Compound & Space group & Case & experiment & Method & Remark & Result \\
\hline
Cu2MnIn & Fm-3m & - & saturation moment per atom 0.988 μB (Heusler, 0 K) & MS2 & - & magnetic moment 0.99 Bohr magnetons per atom \\
B1 lanthanum monoantimonide & - & - & - & B3LYP & - & theoretical minimum vertical gap between the valence and conduction bands 1.06 eV \\
Ba3O15Sr2Ti5 & No. 12 & - & Ba0.6Sr0.4TiO3 (alloy, Pm-3m): smallest direct gap 3.55 eV (film, optical transmission) & r²SCAN+rVV10 & - & theoretical minimum vertical gap between the valence and conduction bands 2.33 eV \\
A15 IrNb3 & - & - & a = 5.131 Å (A15, 298 K) & r²SCAN+D4 & - & lattice parameter along the a axis 5.139 Å \\
chalcopyrite CdSnP2 & I-42d & - & a = 5.902, c = 11.514 Å (chalcopyrite) & r²SCAN+rVV10 & - & lattice parameter along the a axis 5.911 Å; unit-cell edge length c 11.551 Å \\
eta-AuSn4 & No. 68 & - & AuSn4 (Aea2): formation enthalpy -39.5 kJ/mol (solution calorimetry) & DFT-PBE & - & formation enthalpy -0.07 eV/atom \\
β-sulfate of potash & - & - & formation enthalpy -1434 kJ/mol (298 K) & SCAN & - & formation enthalpy -2.09 eV/atom \\
rutile-type manganous fluoride & - & - & longitudinal speed of sound 5.71 km/s (rutile, polycrystal), transverse speed of sound 2.841 km/s (rutile, 300 K, Hill average of single-crystal constants, pulse ultrasonic), Debye temperature 367 K (rutile type, derived from elastic constants) & revPBE & - & v_L 5.46 km s⁻¹; transverse acoustic velocity 2.69 km s⁻¹; characteristic Debye temperature Θ 364 K \\
half-Heusler CoHfSb & - & - & - & DFT-PBE & - & theoretical band gap 1.13 eV \\
hcp Dy & P63/mmc & - & saturation moment per atom 10 μB (hcp, 0 K) & vdW-DF-cx & 4f moments left out & magnetic moment 0.00 Bohr magnetons per atom \\
H2Mg7O16Si4 & No. 5 & - & - & optB88-vdW & - & lattice parameter along the a axis 10.255 Å; unit-cell parameter b 11.673 Å; unit-cell edge length c 5.701 Å; unit cell parameter beta 126.44 deg \\
CsCl-type ammonium chloride & No. 215 & - & NH4Cl (sal ammoniac, Pm-3m): formation enthalpy -75.15 kcal/mol, or -0.5431 eV/atom & r²SCANh & - & formation enthalpy -0.67 eV/atom \\
millerite (NiS) & R3m & - & formation enthalpy -82 kJ/mol (millerite, 298.15 K) & OFR2 & - & formation enthalpy -0.44 eV/atom \\
GdCd4O(BO3)3 & Cm & - & - & optB88-vdW & - & formation enthalpy -2.21 eV/atom \\
dilead trioxide & No. 14 & - & formation enthalpy -491.7 kJ/mol, or -1.019 eV/atom (298 K) & PBE+D3 & - & formation enthalpy -1.01 eV/atom \\
Al2Li3 & No. 166 & - & - & RPBE & - & formation enthalpy -0.18 eV/atom \\
CdCl2-type nickel dichloride & - & - & band gap 4.7 eV & PBE0 & - & theoretical minimum vertical gap between the valence and conduction bands 5.13 eV \\
mullite-type AlBO4Pb & - & - & - & vdW-DF2, Reuss's bound, as under hydrostatic pressure & - & B_0 64 GPa \\
Mn2SiO4 & Pnma & - & shear modulus 54.6 GPa (olivine, single crystal, 298 K, Hill average of single-crystal constants, resonance), Poisson's ratio 0.314 (olivine, single crystal, 298 K, Hill average of single-crystal constants, resonance) & rVV10 & - & orientation-averaged shear modulus G 33.9 GPa; Young's modulus (isotropic average) 88.5 GPa; effective isotropic Poisson ratio 0.306; single-crystal elastic constant C11 170 GPa; single-crystal elastic constant C12 72.2 GPa; single-crystal elastic constant C13 36.6 GPa \\
Be3Mn4O12SSi3 & No. 218 & - & bulk modulus 111 GPa (helvite, single crystal, single-crystal compression) & DFT-PBE & - & B_0 111 GPa \\
tetragonal lanthanum oxide chloride & No. 129 & single point on the r2SCAN geometry & - & an optimally tuned hybrid with spin-orbit coupling & - & theoretical band gap 6.27 eV \\
RhSi & P21/c & - & volume 13.04 Å³/atom (diffraction) & vdW-DF2 & - & atomic volume 14.9 Å³ per atom \\
tetragonal scheelite bismuth orthovanadate & - & - & a = 5.147, c = 11.722 Å (tetragonal scheelite type) & DFT (LDA) & - & lattice parameter along the a axis 5.063 Å; unit-cell edge length c 11.433 Å \\
NaInO2 & R-3m & - & a = 3.235 Å (rhombohedral delafossite, hexagonal setting) & MS2 & - & lattice parameter along the a axis 3.236 Å; unit-cell edge length c 16.320 Å \\
barium copper sulfide fluoride & No. 129 & single point on the r2SCAN geometry & band gap 3.2 eV (298 K, bulk sample, undoped) & r²SCAN0 & - & theoretical band gap 3.69 eV \\
iron(II) pyroborate & No. 2 & r2SCAN+U relaxed structure & band gap 3.6 eV (absorption edge from diffuse reflectance) & B3LYP & - & theoretical band gap 3.49 eV \\
rutile iron difluoride & No. 136 & - & volume 12.16 Å³/atom (diffraction) & OFR2 & - & atomic volume 11.8 Å³ per atom \\
IrSb3 & Im-3 & - & volume 24.76 Å³/atom (diffraction) & r²SCAN0 & - & atomic volume 24.7 Å³ per atom \\
WOF4 & P-1 & - & - & DFT-PBEsol & it relaxed far from the starting structure & theoretical band gap 4.60 eV \\
cubic lanthanum(III) oxide & - & - & La2O3 (C-form, Ia-3): optical gap 5.6 eV (film, onset of strong absorption, UV absorption edge) & r²SCAN+rVV10 & - & theoretical band gap 3.78 eV \\
thallous chloride & No. 221 & - & electronic permittivity 5.1 (square of refractive index) & r²SCAN+D3 & D3 may have made this false & ε_∞ 5.05 \\
A15 V3Sn & Pm-3n & - & volume 15.23 Å³/atom (diffraction) & revPBE+D3 & - & atomic volume 14.4 Å³ per atom \\